Calculated properties

compound, space group, system, functional, result, experiment
KIn3Se4, I422, "temperature: 600, bands: hse06, carriers: electrons, doping: 19", "strained cells' levels (r²SCAN, without spin-orbit coupling)", electrons' deformation potential 1.8 eV, -
Li2BeSi5, P212121, -, HSE, calculated least direct gap 0.78 eV, -
Li2MgSnTe4, I-4, -, r²SCAN+rVV10, calculated least direct gap 1.76 eV, -
antimony telluride (Sb2Te3), P-3m1, -, r²SCAN+rVV10, volume 33 Å³/atom, Sb2Te3 (R-3m): volume 31.24 Å³/atom (diffraction)
Sn5PoTe4, I4/m, carriers: electrons, HSE, "electron mass in HSE06, in the lightest direction 0.17 mₑ; electron mass in HSE06, in the heaviest direction 0.19 mₑ; assured density-of-states mass of the electrons in HSE06 1.08 mₑ; complexity factor of the electrons in HSE06 14.2; assured complexity factor of the electrons in HSE06 14.2; least vertical distance from the electrons' band to the next, near its edge, in HSE06 0.32 eV", -
Ca3Au4, R-3, -, r²SCAN, magnetic moment 0.0 μB/atom, -
calcium oxide (CaO), -, "wavelength: 193, thickness: 2000, diameter: 50, bias: 3, gap: HSE06, bands: semilocal", "a photodiode's simulation (drift-diffusion, with HSE06's gap and AMSET on r²SCAN's bands)", photodiode bandwidth 4.67 GHz; quantum efficiency at 193 nm 100 %; bandwidth-efficiency product 4.67 GHz; saturation current density 460.3 A/cm², -
Sc6Fe16Ga7, Fm-3m, -, "r²SCAN, at 300 K with vibrations", volume at 300 K with vibrations by r2SCAN 14.96 Å³ per atom, -
AgBi4Te2, R3m, -, r²SCAN+rVV10, density 8.92 g/cm³; energy above competing phases 44 meV/atom; cohesive energy 2.71 eV/atom; states at Fermi level 0.111 per eV per atom, -
CaZnP2, P21/m, -, r²SCAN, density 3.58 g/cm³; energy above competing phases 76 meV/atom; cohesive energy 3.40 eV/atom, -
(01-11) Sc3ZrH4S2 surface, P3m1, -, GGA-PBEsol, surface energy 1.2 J/m2, -
Sc3N2Se, P63/mmc, -, r²SCAN, density 4.80 g/cm³; energy above competing phases 65 meV/atom; cohesive energy 6.03 eV/atom; states at Fermi level 0.23 per eV per atom, -
Sr3Ca2Ge, P4132, "wavelength: 633, thickness: 10", "r²SCAN, from the optical spectrum", plasma energy of the free electrons 1.04 eV, -
CaGa2P2, R-3m, -, HSE, "complexity factor of the electrons in HSE06 9.7; electron mass in HSE06, in the lightest direction 0.25 mₑ; electron mass in HSE06, in the heaviest direction 1.27 mₑ; least vertical distance from the electrons' band to the next, near its edge, in HSE06 0.64 eV; assured complexity factor of the electrons in HSE06 9.7; assured density-of-states mass of the electrons in HSE06 1.54 mₑ", -
Bi4Se2S, R-3m, -, r²SCAN+rVV10, "spin polarisation of the current, negative for the minority spin 0.00 %; root-mean-square Fermi velocity 4.18 10⁵ m/s; lowest plasma frequency of any direction 0.76 eV; resistivity times mean free path 187.6 10⁻¹⁶ Ω m²; resistivity times mean free path, along the best axis 146.4 10⁻¹⁶ Ω m²; resistivity times mean free path, along the worst axis 428.8 10⁻¹⁶ Ω m²", -
HgTaHS2, R3m, -, r²SCAN+rVV10, density 8.34 g/cm³; energy above competing phases 24 meV/atom; cohesive energy 4.30 eV/atom, -
diniobium nitride (Nb2N), P4/mmm, -, r²SCAN, magnetic moment 0.0 μB/atom, -
HgZn2AsI3, Pmm2, -, r²SCAN+rVV10, volume 33 Å³/atom, -
K2YScO4, R-3m, -, an optimally tuned hybrid (PBE-based), tuned share of exact exchange at short range 26.5 %; spread of the Wannier function that it's tuned on 1.21 Å², -
CoV2Se4, C2/m, -, HSE, calculated least direct gap 1.27 eV, -
Ga2GeSe, I-42d, -, r²SCAN+rVV10, magnetic moment 0.0 μB/atom, -
ZrNb2, P-3m1, -, r²SCAN+D4, shear modulus 22 GPa; Young's modulus 63 GPa, -
MgSi9C9, P3m1, -, GGA-PBEsol, formation energy -0.2 eV/atom, -
Y2Tc3Rh, P63/mmc, (10-11) surface, GGA-PBEsol, work function 3.3 eV, -